DFT results

We ran r²SCAN on Hf2GeSi (P2_1/m, no. 11) and found that its formation enthalpy is -0.75 eV atom⁻¹. We ran r²SCAN on BaCaAl (I4mm, no. 107) and found that its formation enthalpy is -0.12 eV atom⁻¹. When CsAgHgS2 (Cmme, no. 67) is calculated with r2SCAN+rVV10, the formation enthalpy is -0.62 eV atom⁻¹. Experimentally, YPt3 (Pm-3m) has a formation enthalpy of -347.6 kJ/mol, or -0.9007 eV/atom (direct synthesis calorimetry). We ran r²SCAN on YPt3 (P6_3/mmc, no. 194) and found that its formation enthalpy is -1.03 eV atom⁻¹. We ran r²SCAN on NiIrP (F-43m, no. 216) and found that its formation enthalpy is -0.52 eV atom⁻¹. When Ba2WN3 (P-1) is calculated with r²SCAN, the formation enthalpy is -1.06 eV atom⁻¹. When SrZnPuO5 (C2/c, no. 15) is calculated with r²SCAN, the formation enthalpy is -2.60 eV atom⁻¹. We ran r2SCAN+rVV10 on RbCaNbS4 (P2_1/m, no. 11) and found that its formation enthalpy is -1.60 eV atom⁻¹. We ran r²SCAN on ScRuZn4 (F-43m) and found that its formation enthalpy is -0.36 eV atom⁻¹. When Rb3La3PuSe8 (R-3m) is calculated with r2SCAN+rVV10, the formation enthalpy is -1.96 eV atom⁻¹. When Ti6Nb3Au (P21/m) is calculated with r²SCAN, the formation enthalpy is -0.07 eV atom⁻¹. When ZnBi (P6_3/mmc, no. 194) is calculated with r2SCAN+rVV10, the formation enthalpy is 0.13 eV atom⁻¹.